Crystal & Space group & Case & measured & Method & Remark & Result \\
\hline
tetragonal NbO$_2$ (niobium dioxide) & I4$_1$/amd & (110) biaxial strain, ε = -1.5% & unstrained NbO2 (I41/a): volume = 11.72 Å³/atom (diffraction) & DFT-r2SCAN & - & volume 12 Å³/atom \\
orthorhombic CsCNTe & Pnma & - & - & PBE+D3(BJ) & doubtful: it includes the strain energy of another functional's geometry & energy of formation -0.2 eV/atom \\
monoclinic GaAl & Cm & applied [001]–[010] shear of +2.25% & - & PET-MAD-S 1.6 (machine-learned potential) & - & energy relative to the unstrained cell 0.418 meV/atom; shear stress 0.324 GPa \\
LiWRu2 & Fm-3m & - & - & DFT-PBEsol & - & bulk modulus 244 GPa \\
β-lead(II) fluoride & - & - & band gap = 5.0 eV (CaF2 type, approximate) & BLYP & - & calculated band gap 4.5 eV \\
trigonal InAlSb$_2$ & P3m1 & - & - & MS2 & - & hole mass (harmonic mean over directions) 0.147 m_e \\
L10 PtMn & - & (110) biaxial strain, ε = -0.5% & unstrained PtMn (P4/mmm): a = 2.827, c = 3.669 Å (diffraction) & DFT-PBEsol & not the ground state & lattice constant a 2.866 Å; lattice constant c 3.503 Å; density 14.43 g/cm³; mean distance to the nearest neighbour 2.670 Å; shortest distance from Mn to its first shell of neighbours 2.670 Å; longest distance from Mn to its first shell of neighbours 2.866 Å \\
MgHgZn2Te4 & P-4m2 & - & - & DFT-PBE & - & mean electron mass 0.07 m_e \\
trigonal Nd$_2$O$_2$Se (neodymium oxyselenide) & P-3m1 & - & - & r²SCAN+D3(BJ) & - & largest spin moment on one atom 2.677 μB \\
InGaP2 & P3m1 & -4.5% biaxial strain in the (0001) plane & - & DFT-r2SCAN & - & volume 21 Å³/atom \\
orthorhombic Au$_3$TaS$_2$Te$_2$ & Cmm2 & (010) biaxial strain, ε = -0.8% & - & DFT-r2SCAN & - & mean electron mass 0.26 m_e \\
hexagonal MoFeSn & P6$_3$/mmc & (0001) biaxial strain, ε = -2% & - & PET-OMat-S (machine-learned potential) & - & energy relative to the unstrained cell 12.72 meV/atom; mean in-plane stress, positive in tension -6.608 GPa \\
orthorhombic SnSiO$_4$ & Cmmm & (001) biaxial strain, ε = -0.75% & - & PET-OMat-S (machine-learned potential) & - & volume 10 Å³/atom \\
trigonal Ba$_2$OTe & P3m1 & - & Ba2OTe (P4/nmm): optical gap = 3.0 eV (approximate value) & DFT-r2SCAN & - & calculated band gap 1.6 eV \\
rhombohedral GeGa$_2$Te$_4$ & R-3m & constrained to the GeSc$_2$Te$_4$ lattice & - & r²SCAN+D3(BJ) & - & mean distance to the nearest neighbour 2.747 Å; mean distance from the Ga site to its 3 nearest neighbours 2.690 Å \\
tetragonal LaNi$_4$B$_4$ & P4$_2$/n & - & - & DFT-PBE & - & energy of formation -0.4 eV/atom \\